Li3Ni4P4 (space group No. 139) was studied in r²SCAN, where its average volume per atom equals 13.0 Å^3/atom.

Within r²SCAN, AgTaS3 (space group No. 62) is found to have an average volume per atom of 23.5 Å^3/atom. Measurements on AgTaS3 (Cmc21) find a volume of 18.39 Å³/atom (diffraction).

Li2EuGe (space group No. 225) was studied in r²SCAN, where its highest magnetic moment on any atom equals 6.81 μ_B, its saturation magnetisation μ_0M_s equals 1.08 T, its absolute value of the spin polarization at E_F equals 91 % and its energy gain of the FM state over the most stable alternative spin configuration equals 13 meV per magnetic atom.

Within r²SCAN, BaB2O2F4 (space group No. 14) is found to have a magnetic moment per atom of 0.00 μB/atom.

Within r²SCAN, RbNb2O4 (space group No. 25) is found to have an average volume per atom of 15.3 Å^3/atom.

Within r²SCAN, ScCo3B2 (space group No. 191) is found to have an E_form of -0.46 eV atom⁻¹.

Within r²SCAN+rVV10, BaRhSi (space group P213) is found to have a density of 6.17 g/cm³, an atomisation energy per atom of 5.03 eV atom⁻¹ and a density of states at the Fermi level of 0.78 per eV per atom.

Within G0W0@r²SCAN, (NH4)2NaCrF6 (space group No. 225) (start: r²SCAN) is found to have an E_g (G0W0/r2SCAN) of 6.95 eV, a G0W0/r2SCAN lowest spin-allowed direct bandgap of 6.95 eV, a CBM exchange splitting ΔE_ex (G₀W₀/r²SCAN) of 0.92 eV and an exchange splitting of the valence band maximum from G₀W₀ on top of r²SCAN of 3.28 eV.